Compound, Symmetry, System, Theory, Computed smallest direct gap [eV], expt.
zinc-blende BP, -, -, WC, 3.404, "BP (F-43m): smallest direct gap = 4.25 eV (film, photo- and electroreflectance)"
ordered Cd0.5Zn0.5S, P3m1, -, HSE06, 2.439, -
wurtzite InAs, -, uniaxial strain ε = +2% along [1-100], mBJ, 0.281, "InAs (wurtzite, P63mc): band gap = 0.48 eV (nanostructure, 10 K, polarized photocurrent spectroscopy)"
Na3LiS4, P-3m1, +1.2% biaxial strain in the (0001) plane, GW (G0W0@PBE), 2.991, -